Computed values

With r²SCAN+rVV10, we obtain for Mg₂In₂Se₅ (space group P1) a volume of 27.8 Å³/atom.
With GGA-PBE, we obtain for KNaThF₆ (space group P3̄) a volume of 15.7 Å³/atom. Experimentally, it has a volume of 15.10 Å³/atom (diffraction).
With GGA-PBE, we obtain for VCl3 (space group R-3) a volume of 28.3 Å³/atom.
Calculations on Tm4Nb2O11 (space group P1) with GGA-PBE yield a volume of 12.2 Å³/atom.
Calculations on UPt2Ge2 (space group P4/nmm) with r²SCAN yield a volume of 18.8 Å³/atom.
With r²SCAN+U, we obtain for CaFe₄Au₃O₁₂ (space group Im3̄) a volume of 10.9 Å³/atom.
With r²SCAN, we obtain for NaRhPb₄ (space group I4/mcm) a volume of 27.0 Å³/atom.
Calculations on RbFeOF₂ (space group Ima2) with r²SCAN+U yield a volume of 14.0 Å³/atom.